DFT results

Q: What does HSE06 give for K2SeSO5 (space group P1)?
A: The cell volume per atom is 20 Å³/atom.

Q: What does PBEsol give for FrScO2 (space group P63/mmc)?
A: The heat of formation is -2.5 eV atom⁻¹.

Q: What does PBEsol give for Y3CuSe6 (space group P-1)?
A: The cell volume per atom is 24 Å³/atom.

Q: What does r²SCAN+D3(BJ)-ATM give for Cs4Cd2SeS3 (space group Cm)?
A: The cell volume per atom is 36 Å³/atom.

Q: What does PBEsol give for Bi2O2S (space group P-3m1) (biaxially strained by +2% in the (0001) plane, cell otherwise fixed)?
A: The energy difference ΔE with respect to the unstrained lattice is 9.794 meV atom⁻¹ and the ⟨σ∥⟩ (tension positive) is 4.206 GPa.

Q: What does PBEsol give for BaSrCaFeSe6 (space group F-43m)?
A: The magnetic moment is 0.3 μ_B/atom.

Task: estimate the PBEsol result for SrCaZn2Sn2 (space group P3m1).
Answer: heat of formation -0.5 eV atom⁻¹

Q: What does LDA give for SiS2F5 (space group C2/m)?
A: The density of states N(E) averaged over approximately EF ± 0.2 eV is 0.162 states/eV per atom.

Task: estimate the MS-B86bl result for La2CuSi (space group Pmmm).
Answer: density of states N(E) averaged over approximately EF ± 0.2 eV 0.713 states/eV per atom

Q: What does HSE06 give for YRu2AlSi (space group I4mm)?
A: The density of states N(E) averaged over approximately EF ± 0.2 eV is 0.182 states/eV per atom.

Task: estimate the r2SCAN result for Rh2IrSb (space group I4/mmm) (remark: without LO-TO splitting).
Answer: highest-frequency Γ mode without LO–TO splitting 199 cm-1

Task: estimate the LDA result for YAuSe2 (space group R-3m).
Answer: orientationally averaged effective hole mass (harmonic average) 0.368 m₀, C11 60.83 GPa, C12 35.22 GPa, C13 59.05 GPa and C33 201.4 GPa

Task: estimate the PBEsol result for Ca2BiNbO6 (space group R-3).
Answer: heat of formation -2.5 eV atom⁻¹

Q: What does r2SCAN give for BaCa3Te4 (space group Pm-3m) (fixed BaSr3Te4 cell)?
A: The mean nearest-neighbor separation is 3.405 angstrom and the average Ca-site bond length (6 nearest neighbors) is 3.405 angstrom.

Q: What does SevenNet-l3i5 (machine-learned potential) give for HgZn3OTe3 (space group R3m)?
A: The heat of formation is -0.4 eV atom⁻¹.

Q: What does BLYP give for BaZrN2 (space group P4/nmm) (pressure: 8 GPa) (remark: without LO-TO splitting)?
A: The highest-frequency Γ mode without LO–TO splitting is 716 cm-1.

Q: What does r2SCAN give for MnZnCl2 (space group C2/m)?
A: The heat of formation is -0.9 eV atom⁻¹.

Task: estimate the PET-OMat-S (machine-learned potential) result for BaCaCuAl (space group R3m).
Answer: cell volume per atom 33 Å³/atom

Q: What does optPBE-vdW give for Ti4CuInN2 (space group P-6m2)?
A: The cell volume per atom is 14 Å³/atom.

Task: estimate the PBEsol result for Y2NiAuC (space group P4/mmm).
Answer: cell volume per atom 18 Å³/atom

Q: What does PBEsol+SOC give for Na2ScMnSe4 (space group P2/m)?
A: The density of states N(E) averaged over approximately EF ± 0.4 eV is 0.240 states/eV per atom, the maximum site-projected spin moment is 3.800 μB and the largest single-atom μ_orb (magnitude) is 0.024 μB.

Task: estimate the r2SCAN result for Ca3FeCu2O6 (space group C2/m).
Answer: density 4.694 g/cm³, mean nearest-neighbor separation 2.035 angstrom, cell length a 8.346 angstrom, b 5.448 angstrom, c-axis length 6.316 angstrom and ∠(a, c) of the conventional cell 100.5 degrees

As measured, Mg3CdTe4 (alloy, F-43m) has a band gap of 2.8 eV (film).
Q: What does HSE06 give for Mg3CdTe4 (space group P-43m) (ε_[111] = -1%, uniaxial)?
A: The calculated lowest direct band-gap energy E_dir is 2.657 eV, the energy difference ΔE with respect to the unstrained lattice is 0.547 meV atom⁻¹ and the uniaxial stress σ (positive in tension) is -0.487 GPa.

Task: estimate the PBEsol result for Cd2AsP3 (space group C2).
Answer: Hill shear modulus 25.87 GPa, Young's modulus (Voigt–Reuss–Hill average) 66.41 GPa, maximum zone-centre phonon frequency ω_max of the modelled cell 441.4 cm-1, mixing energy relative to CdAs2 and CdP2 in the I4122 structure 10.94 meV atom⁻¹, Poisson's ratio (Hill) 0.283 and longitudinal wave velocity of the polycrystalline aggregate 4.200 km s⁻¹

Q: What does r2SCAN give for HfTiSi (space group P4/nmm) (uniaxially strained by +2.4% along [110], zero transverse strain)?
A: The lowest zone-center optical phonon frequency (negative if imaginary) is 101.8 cm-1.

Task: estimate the r2SCAN result for Cd2Zn3S2Te3 (space group R3m).
Answer: calculated Eg 0.5 eV

Q: What does optB88-vdW give for LaHCl2 (space group R3m)?
A: The incompressibility is 30 GPa.

Q: What does PBEsol give for SrCu2O3 (space group Cmmm) (pressure: 5 GPa)?
A: The ΔV/V0 is -5.093 %.

Task: estimate the r2SCAN result for LaMnFePb2 (space group I-4m2) (remark: not the ground state).
Answer: density 8.945 g/cm³, mean nearest-neighbor separation 2.891 angstrom, cell length a 4.459 angstrom, c-axis length 12.40 angstrom and average Pb-site bond length (4 nearest neighbors) 2.740 angstrom

Task: estimate the PET-OMat-S (machine-learned potential) result for Hf3ZrO8 (space group P2/m) (remark: without LO-TO splitting).
Answer: highest-frequency Γ mode without LO–TO splitting 768 cm-1

Q: What does r2SCAN give for MnAg8 (space group I4/mmm) (remark: not the ground state)?
A: The density is 9.869 g/cm³, the mean nearest-neighbor separation is 2.871 angstrom, the cell length a is 8.670 angstrom, the c-axis length is 4.109 angstrom and the average Mn-site bond length (12 nearest neighbors) is 2.882 angstrom.

Q: What does LAK give for Mg6IrAg2 (space group P-3m1)?
A: The cell volume per atom is 19 Å³/atom.